TaMo [Cmmm, no. 65] | DFT-r2SCAN | computed band-gap energy: 0.00 eV
NdFeGe2 [P21/m, no. 11] | DFT-r2SCAN (remark: 4f levels left out) | computed band-gap energy: 0.00 eV
weberite-type La3NbO7 [Pnma, no. 62] | DFT-HSE06 | computed band-gap energy: 4.62 eV [experiment: La3NbO7 (phase not stated): band gap = 3.9 eV (powder)]
SiTe (silicon monotelluride) [R3m, no. 160] | TASK | computed band-gap energy: 0.00 eV [experiment: SiTe (amorphous): optical gap = 1.24 eV (mobility edge to mobility edge transition, pump-probe reflectivity)]
Y6UO12 [R-3, no. 148] | DFT-HSE06 | computed band-gap energy: 3.96 eV
KYGe2O6 [C2/c, no. 15] | DFT-HSE06 | computed band-gap energy: 5.49 eV
Ba3Sc(CO3)F7 [Pnma, no. 62], nonmagnetic calculation | HSE06+D3 | computed band-gap energy: 7.21 eV
Tl3VSe4 [I-43m] | DFT-HSE06 | computed band-gap energy: 2.30 eV
chalcopyrite lithium gallium ditelluride [I-42d, no. 122] | TASK | computed band-gap energy: 2.64 eV [experiment: band gap = 2.41 eV (chalcopyrite, single crystal, 298 K)]
Ba2CaWO6 (barium calcium tungsten oxide) [I4/m, no. 87] | DFT-HSE06 | computed band-gap energy: 4.34 eV [experiment: band gap = 3.6 eV (powder, diffuse reflectance)]
CoPtF6 [R-3, no. 148] | DFT-r2SCAN | computed band-gap energy: 1.38 eV
Pb2Bi2Se5 [P-3m1, no. 164] | HSE06+D3 (remark: without spin-orbit coupling) | computed band-gap energy: 0.71 eV
ordered Mg0.5Cd0.5Se [P-4m2, no. 115] | DD-r²SCANH with spin-orbit coupling | computed band-gap energy: 2.96 eV
Mg4ZnTe5 [R3m] | DFT-HSE06 | computed band-gap energy: 2.56 eV
ordered CuIn0.5Al0.5Se2 [I-4, no. 82] | DFT-HSE06 | computed band-gap energy: 1.50 eV
Ag2BeSiS4 [I-4] | DFT-HSE06 | computed band-gap energy: 3.43 eV
spinel zinc cobaltite | DFT-HSE06 | computed band-gap energy: 4.01 eV [experiment: ZnCo2O4 (Fd-3m): band gap = 1.3 eV (film, x-ray photoemission and absorption with optical spectroscopy)]
Sc2SeS2 [Fddd, no. 70] | DFT-HSE06 | computed band-gap energy: 1.53 eV
ordered Sn0.5Ge0.5Te [R3m, no. 160] | DFT-HSE06 | computed band-gap energy: 0.57 eV
LiZn2AlSe4 [I-42m] | DFT-HSE06 | computed band-gap energy: 3.06 eV
ordered AlSb0.125As0.875 [F-43m, no. 216] | DFT-HSE06 | computed band-gap energy: 1.65 eV
BaSiP2 [C2/c] | DFT-r2SCAN | computed band-gap energy: 1.02 eV
YBiO4 [P2/c, no. 13] | DD-r²SCANH with spin-orbit coupling | computed band-gap energy: 2.61 eV
Cs2Te3 [Pnma, no. 62] | HSEsol | computed band-gap energy: 1.43 eV